Computed values

## ordered W$_{0.5}$Mo$_{0.5}$ [Cmmm]
DFT-r2SCAN results
a: 3.161 angstrom
cell parameter along the b axis: 4.482 angstrom
c: 4.455 angstrom
D$_{calc}$: 14.72 g cm⁻³
average nearest-neighbor distance: 2.731 angstrom
d$_{min}$(W–any atom): 2.731 angstrom

## GaSCl [P2$_{1}$/m]
r2SCAN+D3(BJ) results
remark: doubtful
a: 5.357 angstrom

## ordered Zn$_{0.5}$Hg$_{0.5}$S [Pmn2$_{1}$], -1.5% biaxial strain in the (001) plane
DFT-HSE06 results
a: 3.951 angstrom
cell parameter along the b axis: 6.908 angstrom
c: 6.955 angstrom
D$_{calc}$: 5.775 g cm⁻³
average nearest-neighbor distance: 2.387 angstrom
distance from zinc to the closest atom in its first coordination shell: 2.355 angstrom

## HgZnSTe [I212121], -0.75% uniaxial strain along [001]
DFT-r2SCAN results
a: 5.946 angstrom
cell parameter along the b axis: 6.004 angstrom
c: 12.04 angstrom
D$_{calc}$: 6.578 g cm⁻³
average nearest-neighbor distance: 2.494 angstrom
distance from sulfur to the closest atom in its first coordination shell: 2.347 angstrom

## BaHfP$_{2}$O$_{8}$ [C2/m], -1.5% uniaxial strain along [001]
DFT-r2SCAN results
a: 8.589 angstrom
cell parameter along the b axis: 5.331 angstrom
c: 7.772 angstrom
D$_{calc}$: 4.727 g cm⁻³
average nearest-neighbor distance: 1.677 angstrom
distance from phosphorus to the closest atom in its first coordination shell: 1.508 angstrom

## Sr2PtAl [R3m], -1% uniaxial strain along [11-20]
DFT-r2SCAN results
a: 4.347 angstrom
c: 25.16 angstrom
D$_{calc}$: 4.847 g cm⁻³
average nearest-neighbor distance: 2.899 angstrom
distance from aluminum to the closest atom in its first coordination shell: 2.495 angstrom
longest Al bond length in the first coordination shell: 2.508 angstrom

## copper metavanadate [P-1], +0.5% uniaxial strain along [001]
DFT-HSE06 results
a: 3.593 angstrom
cell parameter along the b axis: 5.063 angstrom
c: 6.828 angstrom
D$_{calc}$: 3.660 g cm⁻³
average nearest-neighbor distance: 1.719 angstrom
distance from vanadium to the closest atom in its first coordination shell: 1.629 angstrom
experimental value: CuV2O6 (triclinic, P-1): a = 9.168, b = 3.543, c = 6.478 Å (crystal structure determination, on the paper's own axes)

## Mo2STe3 [P-3m1]
r2SCAN+rVV10 results
a: 3.444 angstrom
c: 27.57 angstrom
D$_{calc}$: 7.116 g cm⁻³
average nearest-neighbor distance: 2.623 angstrom

## cesium potassium gold arsenide CsKAuAs [P2$_{1}$/m], at 2 GPa
DFT-r2SCAN results
a: 6.136 angstrom
cell parameter along the b axis: 6.195 angstrom
c: 6.793 angstrom
D$_{calc}$: 5.997 g cm⁻³
average nearest-neighbor distance: 2.973 angstrom
mean As-site bond distance (CN = 2): 2.496 angstrom

## ordered Mg$_{0.4}$Cd$_{0.4}$Hg$_{0.2}$Se$_{0.2}$Te$_{0.8}$ [Cm], -2% biaxial strain in the (010) plane
DFT-HSE06 results
a: 23.20 angstrom
cell parameter along the b axis: 4.650 angstrom
c: 6.279 angstrom
D$_{calc}$: 5.414 g cm⁻³
average nearest-neighbor distance: 2.711 angstrom
distance from magnesium to the closest atom in its first coordination shell: 2.550 angstrom

## TaNbAs4 [Cm], +1.5% uniaxial strain along [001]
DFT-r2SCAN results
a: 9.381 angstrom
cell parameter along the b axis: 3.409 angstrom
c: 7.935 angstrom
D$_{calc}$: 8.675 g cm⁻³
average nearest-neighbor distance: 2.607 angstrom
distance from tantalum to the closest atom in its first coordination shell: 2.667 angstrom

## MgBiSbF$_{12}$ [P1]
r2SCAN+D3(BJ) results
a: 5.002 angstrom
cell parameter along the b axis: 5.405 angstrom
c: 8.648 angstrom
D$_{calc}$: 4.872 g cm⁻³
average nearest-neighbor distance: 1.936 angstrom
distance from fluorine to the closest atom in its first coordination shell: 1.852 angstrom

## ordered Ga$_{0.5}$Al$_{0.5}$P$_{0.5}$Sb$_{0.5}$ [Pmm2], +1% biaxial strain in the (010) plane
DFT-r2SCAN results
a: 4.081 angstrom
cell parameter along the b axis: 4.145 angstrom
c: 5.878 angstrom
D$_{calc}$: 4.165 g cm⁻³
average nearest-neighbor distance: 2.477 angstrom
distance from aluminum to the closest atom in its first coordination shell: 2.423 angstrom

## Ti-Co-Al compound Ti$_{2}$CoAl$_{3}$ [R-3m], at 2 GPa
DFT-r2SCAN results
a: 5.043 angstrom
c: 11.76 angstrom
D$_{calc}$: 4.530 g cm⁻³
average nearest-neighbor distance: 2.572 angstrom
distance from cobalt to the closest atom in its first coordination shell: 2.442 angstrom
longest Co bond length in the first coordination shell: 2.442 angstrom

## ordered Sn$_{0.5}$Ge$_{0.2}$Si$_{0.3}$ [R3m], at 3 GPa
DFT-PBEsol results
a: 4.162 angstrom
c: 52.43 angstrom
D$_{calc}$: 5.215 g cm⁻³
average nearest-neighbor distance: 2.528 angstrom
distance from germanium to the closest atom in its first coordination shell: 2.505 angstrom
longest Ge bond length in the first coordination shell: 2.617 angstrom

## C54 titanium disilicide, -2.4% biaxial strain in the (001) plane
DFT-r2SCAN results
a: 4.662 angstrom
cell parameter along the b axis: 8.028 angstrom
c: 8.578 angstrom
D$_{calc}$: 4.305 g cm⁻³
average nearest-neighbor distance: 2.522 angstrom
distance from titanium to the closest atom in its first coordination shell: 2.541 angstrom
experimental value: TiSi2 (Fddd): a = 4.8, b = 8.268, c = 8.552 Å (diffraction, on the paper's own axes); unstrained TiSi2 (Fddd): density = 4.07 g/cm³

## TiMo$_{2}$Si$_{2}$C$_{5}$ [R3m], +1% biaxial strain in the (0001) plane
DFT-r2SCAN results
a: 3.200 angstrom
c: 40.42 angstrom
D$_{calc}$: 4.947 g cm⁻³
average nearest-neighbor distance: 1.946 angstrom
distance from titanium to the closest atom in its first coordination shell: 1.982 angstrom
longest Ti bond length in the first coordination shell: 2.112 angstrom

## zirconium tantalum molybdenum silicide ZrTa$_{2}$MoSi$_{2}$ [Cm]
DFT-r2SCAN results
a: 8.645 angstrom
cell parameter along the b axis: 5.099 angstrom
c: 6.175 angstrom
D$_{calc}$: 10.28 g cm⁻³
average nearest-neighbor distance: 2.607 angstrom
lattice angle β of the conventional cell: 134.1 degrees

## YAsTe [P4/nmm], at 1.5 GPa
DFT-PBEsol results
a: 3.997 angstrom
c: 8.868 angstrom
D$_{calc}$: 6.831 g cm⁻³
average nearest-neighbor distance: 2.954 angstrom
distance from arsenic to the closest atom in its first coordination shell: 2.826 angstrom
longest As bond length in the first coordination shell: 3.006 angstrom

## Co-Pd compound CoPd$_{3}$ [P4/mmm], -2% biaxial strain in the (001) plane
DFT-PBEsol results
a: 2.643 angstrom
c: 7.704 angstrom
D$_{calc}$: 11.67 g cm⁻³
average nearest-neighbor distance: 2.598 angstrom
distance from cobalt to the closest atom in its first coordination shell: 2.584 angstrom
longest Co bond length in the first coordination shell: 2.643 angstrom

## Mo3Cr [Immm], +2% biaxial strain in the (001) plane
DFT-r2SCAN results
a: 3.148 angstrom
cell parameter along the b axis: 4.452 angstrom
c: 8.539 angstrom
D$_{calc}$: 9.431 g cm⁻³
average nearest-neighbor distance: 2.642 angstrom
distance from molybdenum to the closest atom in its first coordination shell: 2.632 angstrom

## ordered Cd$_{0.25}$Zn$_{0.75}$Te [R3m]
DFT-r2SCAN results
a: 4.393 angstrom
c: 43.33 angstrom
D$_{calc}$: 5.635 g cm⁻³
average nearest-neighbor distance: 2.666 angstrom

## chromium tetraboride [Immm], -1.6% biaxial strain in the (001) plane
DFT-r2SCAN results
a: 2.803 angstrom
cell parameter along the b axis: 4.656 angstrom
c: 5.474 angstrom
D$_{calc}$: 4.427 g cm⁻³
average nearest-neighbor distance: 1.793 angstrom
distance from boron to the closest atom in its first coordination shell: 1.720 angstrom
experimental value: CrB4 (Immm): a = 2.872, b = 4.748, c = 5.486 Å (293 K, diffraction, on the paper's own axes); unstrained CrB4 (Pnnm): density = 4.25 g/cm³ (theoretical density)

## silver scandium indium sulfide Ag$_{2}$ScInS$_{4}$ [I-4]
DFT-r2SCAN results
a: 5.836 angstrom
c: 11.46 angstrom
D$_{calc}$: 4.285 g cm⁻³
average nearest-neighbor distance: 2.483 angstrom
distance from indium to the closest atom in its first coordination shell: 2.473 angstrom
longest In bond length in the first coordination shell: 2.473 angstrom

## TiSi3C4 [Pmm2]
DFT-r2SCAN results
a: 3.126 angstrom
cell parameter along the b axis: 6.321 angstrom
c: 4.460 angstrom
D$_{calc}$: 3.395 g cm⁻³
average nearest-neighbor distance: 1.904 angstrom
average nearest-neighbor distance around Si (CN = 4): 1.898 angstrom

## ordered PbS$_{0.5}$Se$_{0.5}$ [R-3m]
DFT-PBEsol results
a: 4.244 angstrom
c: 20.79 angstrom
D$_{calc}$: 8.071 g cm⁻³
average nearest-neighbor distance: 2.982 angstrom

## ordered Mg$_{0.5}$Zn$_{0.25}$Cd$_{0.25}$Te [Pm], -2.4% biaxial strain in the (001) plane
DFT-r2SCAN results
a: 7.241 angstrom
cell parameter along the b axis: 4.403 angstrom
c: 8.027 angstrom
D$_{calc}$: 4.781 g cm⁻³
average nearest-neighbor distance: 2.708 angstrom
distance from cadmium to the closest atom in its first coordination shell: 2.798 angstrom

## B1 aluminum nitride
DFT-r2SCAN results
a: 4.038 angstrom
D$_{calc}$: 4.135 g cm⁻³
average nearest-neighbor distance: 2.019 angstrom
average nearest-neighbor distance around N (CN = 6): 2.019 angstrom
experimental value: a = 4.045 Å (rock-salt (B1), X-ray powder diffraction); AlN (hexagonal, P63mc): density = 3.2 g/cm³

## magnesium lead sulfide Mg$_{2}$PbS$_{3}$ [P-3m1], -1% biaxial strain in the (0001) plane
DFT-r2SCAN results
a: 3.789 angstrom
c: 9.725 angstrom
D$_{calc}$: 4.834 g cm⁻³
average nearest-neighbor distance: 2.669 angstrom
distance from sulfur to the closest atom in its first coordination shell: 2.610 angstrom
longest S bond length in the first coordination shell: 2.936 angstrom

## ordered Ge$_{0.25}$Si$_{0.75}$ [P-4m2]
DFT-PBEsol results
a: 3.890 angstrom
c: 5.490 angstrom
D$_{calc}$: 3.136 g cm⁻³
average nearest-neighbor distance: 2.372 angstrom
distance from silicon to the closest atom in its first coordination shell: 2.363 angstrom
longest Si bond length in the first coordination shell: 2.398 angstrom

## BaBi2ZrO6 [R-3], at 3 GPa
DFT-r2SCAN results
a: 6.352 angstrom
c: 14.44 angstrom
D$_{calc}$: 7.330 g cm⁻³
average nearest-neighbor distance: 2.192 angstrom
distance from oxygen to the closest atom in its first coordination shell: 2.104 angstrom
longest O bond length in the first coordination shell: 2.104 angstrom

## Sc$_{2}$AsTe [C2/m]
DFT-r2SCAN results
a: 6.896 angstrom
cell parameter along the b axis: 3.983 angstrom
c: 7.065 angstrom
D$_{calc}$: 5.293 g cm⁻³
average nearest-neighbor distance: 2.777 angstrom
average nearest-neighbor distance around Te (CN = 6): 2.991 angstrom